crystal  space group  system  functional  remark  result  measured
cubic TiS2  -  -  r2SCAN  -  bulk modulus K 54 GPa  TiS2 (P-3m1): bulk modulus = 45.9 GPa (by x-ray diffraction under pressure)
TiRh2Ga  I4/mmm  -  HSE06  without LO-TO splitting  ω_max(Γ) 259 cm-1  -
ordered Ga0.75Al0.25N  R3m  -0.8% uniaxial strain along [11-20]  PBEsol  -  minimum optical phonon frequency ω_min at the Γ point (imaginary modes negative) 102.1 cm-1  -
rhombohedral Al4C3  R-3m  -  MACE-MPA-0 (machine-learned potential)  -  formation enthalpy -0.13 eV per atom  formation enthalpy = -50 kcal/mol
AgGa3As2Se2  P-4m2  +2.4% biaxial strain in the (110) plane  HSE06  -  lattice parameter a 4.006 Å; unit cell dimension c 12.28 Å; theoretical density 5.271 g/cc; avg. NN distance rNN 2.497 Å; minimum distance from Se to its nearest neighbors 2.468 Å; longest Se–X distance (X = first-shell neighbor) 2.702 Å  -
Sn2GeSTe2  P3m1  at 4 GPa  PET-MAD-S 1.6 (machine-learned potential)  -  orientation-averaged phonon thermal conductivity at 300 K 1.410 W/m-K; basal-plane (⊥ c) lattice thermal conductivity at T = 300 K 1.380 W/m-K; κL along the c axis at 300 K 1.470 W/m-K; isotropic average of the lattice thermal conductivity tensor at 300 K in the absence of isotopic disorder 1.413 W/m-K  -
Cd2ZnSeTe2  C222  -  r2SCAN  -  theoretical density 6.266 g/cc; avg. NN distance rNN 2.690 Å; lattice parameter a 4.540 Å; unit-cell edge length b 7.294 Å; unit cell dimension c 9.994 Å; mean distance between the zinc site and the 2 closest atoms 2.679 Å  -
LiTa2NbO8  Cm  -  HSE06  -  calculated electronic band gap 3.88 eV  -